Calculated properties

When hexagonal Se4TaV (space group P-6m2) is calculated with r2SCAN, the computed energy band gap is 0.0 eV.
We ran PBEsol on Zr4WC5 (space group R-3m) (+3% uniaxial strain along [0001], other dimensions held) and found that its computed energy band gap is 0.0 eV.
We ran PBE on rhombohedral KS2Y (space group R-3m) and found that its computed energy band gap is 2.4 eV. As measured, KS2Y (R-3m) has a band gap of 4.01 eV (doped, band edge in photoluminescence excitation).
When NbCrCN (space group P3m1) (+3% biaxial strain in the (11-20) plane, other dimensions held) is calculated with PBE, the computed energy band gap is 0.0 eV.
When hexagonal MoSe2Te2W (space group P-6m2) (+2% axial strain in the [11-20] direction) is calculated with GW (G0W0 from LDA) (remark: doubtful), the computed energy band gap is 0.8 eV.
When monoclinic HgPSe3 (space group C2/m) ((001) plane strained biaxially by -1%) is calculated with PBE0@PBE, the computed energy band gap is 1.6 eV.
We ran r²SCAN+D3(BJ) on trigonal Mo2SSe3 (space group P-3m1) ((0001) plane strained biaxially by +1.5%, remaining dimensions unchanged) and found that its computed energy band gap is 0.6 eV.
We ran PBE on orthorhombic AlAsInP (space group Pmm2) (at 2 gigapascals) and found that its computed energy band gap is 1.1 eV.
We ran LDA on trigonal C2GeSi3 (space group P3m1) (at 1.5 gigapascals) and found that its computed energy band gap is 0.0 eV.
We ran PBE on orthorhombic BiO2SbTe2 (space group Cmmm) (using the BiSbO2Se2 cell parameters) and found that its computed energy band gap is 0.0 eV.
We ran HSE03 on orthorhombic Hf3N8Zr3 (space group Imm2) and found that its computed energy band gap is 1.6 eV.
We ran AM05 on orthorhombic O9Sr3TiZr2 (space group Cmmm) and found that its computed energy band gap is 2.5 eV.
We ran vdW-DF-cx on orthorhombic AgAu2CuSn2 (space group Immm) ((010) plane strained biaxially by +1%) (remark: doubtful: it relaxed to a cell whose proportions differ from the given one's by over 8%) and found that its computed energy band gap is 0.0 eV.
When MgCdZn2O4 (space group P3m1) (+2% biaxial strain in the (11-20) plane) is calculated with PBE, the computed energy band gap is 0.5 eV.
When wurtzite indium nitride (space group P63mc) is calculated with r²SCAN0, the computed energy band gap is 1.5 eV. In the lab, it shows a band gap of 0.7 eV (300 K, direct).
We ran PBEsol on orthorhombic CuLi2P (space group Cmcm) and found that its computed energy band gap is 0.0 eV.
When rhombohedral P2PbSi (space group R3m) is calculated with WC (remark: doubtful: the gap is so narrow that the bands may be crossed or inverted), the computed energy band gap is 0.1 eV.
We ran LDA on alpha-cesium lead iodide (space group Pm-3m) and found that its computed energy band gap is 0.9 eV.
When orthorhombic HfSi8TiW2 (space group Amm2) is calculated with PBEsol, the computed energy band gap is 0.0 eV.
We ran revTPSS on hexagonal Cr3Pt (space group P63/mmc) and found that its computed energy band gap is 0.0 eV.
We ran PBE on monoclinic GeO6Si2 (space group C2) ((001) plane strained biaxially by +2%) and found that its computed energy band gap is 4.5 eV.
When GeSnO4 (space group Cmmm) is calculated with TPSS, the computed energy band gap is 0.8 eV.
We ran PBE on rhombohedral InNaSe2 (space group R-3m) (+1.2% axial strain in the [1-100] direction) and found that its computed energy band gap is 1.1 eV.
When orthorhombic AlIn2P2Sb (space group Imm2) ((100) plane strained biaxially by +0.75%) is calculated with HSE06@PBE, the computed energy band gap is 0.8 eV.